| formula | symmetry | case | measured | theory | remark | result |
|---|---|---|---|---|---|---|
| MoCoBa2O6 | Fm-3m, No. 225 | +1% biaxial strain in the (001) plane | - | GGA-PBEsol | - | magnetic moment 0.30 μ_B/atom |
| Ag$_2$Cu$_3$NiSn$_2$ | #6 | -4.5% strain along [010], no Poisson relaxation | - | GGA-PBE | - | mean nearest-neighbour distance 2.640 Å; minimum first-shell distance around Ni 2.624 Å; distance from Ni to its farthest first-shell neighbor 3.130 Å |
| WSeTe | #6 | under biaxial strain of +2% in the (001) plane, other dimensions fixed | - | r²SCAN | - | N(E) within ~0.4 eV of E$_F$ 0.264 states/eV per atom |
| NiAg$_9$ | #187 | - | - | EAM (force field) | - | lowest zone-centre optic mode frequency (negative when imaginary) 21.18 cm⁻¹ |
| ZrTl | P4/nmm | - | - | r²SCAN | - | mass per unit volume 10.31 g/cc; mean nearest-neighbour distance 3.035 Å; lattice parameter a 3.929 Å; length of lattice vector c 6.170 Å; average nearest-neighbor distance at the 14-coordinate Tl site 3.386 Å |
| ScBa$_2$BiO$_6$ | #123 | +4.5% (001) biaxial strain | - | GGA-PBEsol | - | V/N 15.9 A^3/atom |
| Hf$_2$SnS$_3$Se$_3$ | - | ultrathin sheet | - | GGA-PBEsol | - | directional harmonic mean hole mass ⟨1/m$_h$*⟩⁻¹ 0.230 m0 |
| LaAl$_2$Ge$_2$ | #164 | - | volume = 22.43 Å³/atom (diffraction) | SevenNet-l3i5 (machine-learned potential) | - | V/N 22.8 A^3/atom |
| CoCl$_2$ | - | ultrathin sheet, uniaxial Δa/a$_0$ = +0.75%, with a the shortest lattice vector | - | GGA-PBEsol | - | magnetic moment 1.00 μ_B/atom |
| Si | Ia-3 | +1.5% biaxial strain in the (001) plane | - | PET-MAD-S 1.6 (machine-learned potential) | - | lowest zone-centre optic mode frequency (negative when imaginary) 175.4 cm⁻¹ |
| VAsBr | #65 | at 3 gigapascals | - | r²SCAN | - | N(E) within ~0.4 eV of E$_F$ 0.483 states/eV per atom; spin polarization ratio near the Fermi energy 10.43 %; largest on-site spin moment 1.882 μ_B |
| ordered Ta$_{0.5}$Nb$_{0.5}$C | #8 | -1% [001] uniaxial strain | - | GGA-PBE | - | N(E) within ~0.4 eV of E$_F$ 0.327 states/eV per atom |
| TlCrW$_2$O$_8$ | #164 | - | - | PBE+U | - | ΔE$_f$ -2.05 eV/atom |
| Sr$_3$SiSe | #156 | at 4 gigapascals | - | GGA-PBEsol | - | electron effective mass 0.25 m0 |
| La$_2$ScAlO$_6$ | #148 | - | - | GGA-PBEsol | doubtful: it includes the strain energy of another functional's geometry | ΔE$_f$ -3.52 eV/atom |
| KSe$_3$I | #160 | at the lattice parameters of KS$_3$I | - | PBE+D4 | - | calculated smallest valence-to-conduction band gap at the same k-point 0.760 eV |
| Nb$_6$AlSiC$_4$ | #187 | - | - | r²SCAN | - | ΔE$_f$ -0.66 eV/atom |
| CaMg$_4$Ta | #187 | at the lattice parameters of CaMg$_4$Hf | - | GGA-PBE | - | mean nearest-neighbour distance 2.923 Å; average nearest-neighbor distance at the 16-coordinate Ta site 3.501 Å |
| 1T-PtSe$_2$ | #164 | +3% (0001) biaxial strain | - | LDA | without LO-TO splitting | highest-frequency Γ mode without LO–TO splitting 216 cm⁻¹ |
| zinc-blende AlP | #216 | at the lattice parameters of GaP | unstrained AlP (F-43m): electronic permittivity = 7.54; unstrained AlP (zincblende, F-43m): refractive index = 3 (298 K) | GGA-PBEsol | - | mean clamped-ion dielectric constant 8.369; mean long-wavelength refractive index 2.893; birefringence (n$_e$ − n$_o$) 0.000 |
| 8H-ZnS | - | - | ZnS (ZnS type): static permittivity = 8.3 | r²SCAN | - | ε$_s$ 8.5 |
| Sn$_3$SeTe$_2$ | #164 | -1.5% (0001) biaxial strain | - | GGA-PBE | - | V/N 30.9 A^3/atom |
| Hf$_2$Zr$_3$MoN$_6$ | #8 | -0.75% (100) biaxial strain | - | GGA-PBEsol | - | N(E) within ~0.4 eV of E$_F$ 0.358 states/eV per atom |
| Zr$_2$Fe$_3$Ga | #194 | +2.4% (10$\bar{1}$0) biaxial strain | - | GGA-PBEsol | - | V/N 14.7 A^3/atom |
| MgSiS3 | - | sheet | - | LDA | doubtful | work function φ 4.91 eV |
| TlInS$_3$ | #160 | +2% (0001) biaxial strain | - | PBE+D3(BJ) | - | lattice parameter a 3.956 Å; length of lattice vector c 25.27 Å; mass per unit volume 6.042 g/cc; mean nearest-neighbour distance 2.638 Å; minimum first-shell distance around Tl 2.608 Å; distance from Tl to its farthest first-shell neighbor 2.954 Å |
| Li$_2$AuSn | #216 | - | - | GGA-PBEsol | without LO-TO splitting | highest-frequency Γ mode without LO–TO splitting 345 cm⁻¹ |
| MgZn$_2$Te$_3$ | #44 | +2% (001) biaxial strain | - | r²SCAN | - | electron effective mass 0.14 m0 |
| W2CrN3 | P-6m2 | on the lattice of W2MoN3 | - | GGA-PBE | - | magnetic moment 0.40 μ_B/atom |
| ordered Hf$_{0.25}$Ti$_{0.75}$Si$_{0.5}$Ge$_{0.5}$ | #6 | - | - | r²SCAN | - | N(E) within ~0.2 eV of E$_F$ 0.260 states/eV per atom |
| LiCoMnO$_4$ | #74 | - | - | PBE+U | - | largest on-site spin moment 3.160 μ_B |
| SnPbGe$_2$ | #25 | - | - | GGA-PBEsol | - | lowest zone-centre optic mode frequency (negative when imaginary) 26.64 cm⁻¹ |